DFT results

[r2SCAN meta-GGA] BaCa2SbN (P6_3/mmc): theoretical density = 4.51 g/cc, decomposition energy (negative if stable) = 55 meV atom⁻¹, cohesive energy (E_coh) = 3.88 eV per atom
[r2SCAN meta-GGA] Tc4Os2CN (P-6m2): enthalpy of formation = -0.1 eV per atom
[r2SCAN+U] β-chromium(III) phosphate, temperature: 300, grain: 20 (remark: without scattering by spins): largest principal value of the r2SCAN+U BTE lattice thermal conductivity tensor at room temperature = 40.76 W/m·K, r2SCAN+U BTE mean phonon thermal conductivity at room temperature neglecting phonon-isotope scattering = 33.67 W/m·K, lattice thermal conductivity along the a axis at room temperature from the Boltzmann transport equation with r2SCAN+U = 40.76 W/m·K, κ_lat,b (300 K, BTE, r²SCAN+U) = 29.50 W/m·K, r²SCAN+U Boltzmann transport lattice thermal conductivity κ_lat along [001] at room temperature = 30.00 W/m·K
[r2SCAN meta-GGA] Ba3Zn2Ge4 (P-62m): cell volume per atom = 27 Å³ per atom
[r2SCAN+rVV10, from the Fermi surface] Hg2TlBi2 (I4/mmm): average plasma frequency ω_p = 6.08 eV
[Boltzmann equation in PET-MAD, on a structure that the potential relaxed and DFT didn't] Lu2Cu6ScIn3O12 (P-31m), temperature: 300, grain: 50: phonon mean free path at 50% cumulative lattice thermal conductivity at room temperature (BTE, machine-learning potential) = 123.5 nm, κ_L along a at room temperature (MLIP, BTE) = 12.09 W/m·K, κ_ph,b (300 K, MLIP + BTE) = 12.09 W/m·K, mean phonon thermal conductivity κ_ph at room temperature and 50 nm grain size from the Boltzmann transport equation with a machine-learned interatomic potential = 4.22 W/m·K
[HSE06 hybrid DFT] PdGe2O6 (P-31m): magnetic moment = 0.0 μB/atom
[r2SCAN meta-GGA] ZrNb3O6 (P6_322), (10-13) facet: surface energy γ = 1.5 J m⁻²
[phonons alone in r2SCAN, at 300 K] LiPt2Cu2 (R-3m): electron λ_mfp (300 K, r2SCAN) = 22.8 nm
[r2SCAN+D4] GeSbSe (P2221): enthalpy of formation = -0.2 eV per atom
[r2SCAN+U with independent particles and r2SCAN+U's gap, at long wavelengths] Ti3O5 (trititanium pentoxide) (C2/m): zero-frequency birefringence at the independent-particle level = 0.679, zero-frequency IPA refractive index n(0) = 2.95; vs measured: Ti3O5 (anosovite, Cmcm): refractive index = 2.32 (at 589 nm, greatest principal value)
[r2SCAN meta-GGA] CsPO3 (cesium metaphosphate) (P-42_1c): magnetic moment = 0.0 μB/atom
[r2SCAN+rVV10] HgCd3S4 (P-43m): enthalpy of formation = -0.6 eV per atom
[HSE06+D3] MgAl2S4 (magnesium thioaluminate) (R-3m): calculated band gap = 2.9 eV; vs measured: MgAl2S4 (Pnma): band gap = 4.33 eV (single crystal, 13 K, optical absorption)
[linear response in r2SCAN] Chevrel-phase Mo3S4: λ_e-ph = 1.32
[HSEsol] Ta2O3Cl3 (Amm2): cell volume per atom = 24 Å³ per atom
[the Boltzmann equation for a metal (r2SCAN, scaled by Ziman's formula, with PBEsol's spin-orbit correction)] Lu2SnC (R-3m), spin-orbit: if heavy: electrical resistivity due to phonon scattering at 77 K in the Ziman approximation, using r2SCAN with any correction for spin-orbit interaction = 17.31 μΩ·cm
[rev-vdW-DF2] Tl2CaTe2 (R-3m): magnetic moment = 0.0 μB/atom
[r2SCAN meta-GGA] rhombohedral copper scandium oxide: enthalpy of formation = -2.6 eV per atom
[the Boltzmann equation for a metal (r2SCAN, scaled by Ziman's formula, with PBEsol's spin-orbit correction)] TaSiAs (P4/nmm), spin-orbit: if heavy: electrical resistivity due to phonon scattering at 77 K in the Ziman approximation, using r2SCAN with any correction for spin-orbit interaction = 8.29 μΩ·cm
[DFT (PBEsol)] Y2RhAg (Fm-3m), (3 3 1) facet: surface energy γ = 1.2 J m⁻²
[DFT (PBEsol)] TiTaO4 (I-4m2), (1 0 0) facet: surface energy γ = 0.9 J m⁻²
[r2SCAN+U] CrTaO4 (chromium tantalate) (Imma): site magnetic moment (max.) = 2.45 μB, J_s = 0.00 T, FM stabilisation energy against the most favourable competing order = -5.2 meV per magnetic atom
[HSE06 with spin-orbit coupling where it matters, over all directions] arsenolite (tetraarsenic hexoxide): conduction-band effective mass = 1.76 m_e
[strained cells' stresses (r2SCAN+rVV10)] PbSn2GeTe4 (Pm): input longitudinal modulus for the AMSET calculation = 47 GPa
[r2SCAN meta-GGA] SrCaIn4As4 (P-3m1): enthalpy of formation = -0.8 eV per atom
[r2SCAN meta-GGA] SnPTe3 (R-3): enthalpy of formation = 0.0 eV per atom
[r2SCAN meta-GGA] TlRaO3 (Pm-3m): B_0 = 108 GPa
[r2SCAN+rVV10] wurtzite GeSi: theoretical density = 3.95 g/cc, decomposition energy (negative if stable) = 29 meV atom⁻¹, cohesive energy (E_coh) = 4.41 eV per atom
[r2SCAN meta-GGA] ZnGa12O19 (R-3): enthalpy of formation = -2.0 eV per atom
[r2SCAN meta-GGA] Fe4CoGa2 (R-3m), (01-18) surface: workfunction = 4.2 eV
[r2SCAN meta-GGA] LiCu2O3 (C2/m): enthalpy of formation = -1.1 eV per atom